Calculated properties

With r2SCAN+rVV10, we obtain for Cs2AsSe2 in C2/m a magnetic moment of 0.0 μB per atom. Calculations on Dy2O3 in R-3m with r2SCAN yield a bulk modulus of 152 GPa. As measured, Dy2O3 (Ia-3) has a bulk modulus of 150.6 GPa (polycrystal, sonic resonance). With r2SCAN, we obtain for the (202̄1) surface of Co₃Ni₃Ti₂ in P6̄m2, no. 187 a surface energy of 2.5 J/m². Calculations on AgLiS₂Sc₂Se₂ in R3̄m, no. 166 with HSE06 yield a theoretical band gap of 2.2 eV. With r2SCAN, we obtain for SSe₂Ta in P2₁/m, no. 11 a density of 7.36 g/cm³, an energy above competing phases of 44 meV/atom, a cohesive energy of 4.75 eV/atom and a states at Fermi level of 0.27 per eV per atom. With r2SCAN, we obtain for Lu₂Mg₃O₆ in Cmc2₁, no. 36 a volume of 11 Å³ per atom. Calculations on MnNb₂O₃ in P4/mmm, no. 123 with PBEsol yield a largest atomic moment of 2.64 μB, a magnetisation of 0.00 T, a size of the spin polarisation at Fermi level of 0.00 % and a lead of parallel spins over the best other order of -45 meV per magnetic atom. Calculations on SiTc₃ in C2/m, no. 12 with PBEsol yield a bulk modulus of 304 GPa. Calculations on InO₆PaRa₂ in Fm3̄m, no. 225 with r2SCAN yield a volume of 17 Å³ per atom. With r2SCAN, we obtain for CuGdGe₂₄HP₅Si₃₂ in P1, no. 1 an energy above competing phases of 94 meV/atom. With r2SCAN+rVV10, we obtain for CsRb2Mg2Cl7 in I4/mmm a formation energy of -2.3 eV per atom. With r2SCAN, we obtain for N₃Ti₂V in Immm, no. 71 a magnetic moment of 0.0 μB per atom. Calculations on Ba₂C₁₂CsLaPt₂Zn₂ in P3̄m1, no. 164 with r2SCAN yield a volume of 16 Å³ per atom. With r2SCAN, we obtain for In₆MoO₁₂ in R3̄, no. 148 a shear modulus of 68 GPa and a Young's modulus of 179 GPa. Calculations on the (010) surface of Zn2Ge3O8 in Pmn21 with r2SCAN yield a surface energy of 1.0 J/m². With r2SCAN, we obtain for Hf3WC4 in R-3m a bulk modulus of 282 GPa.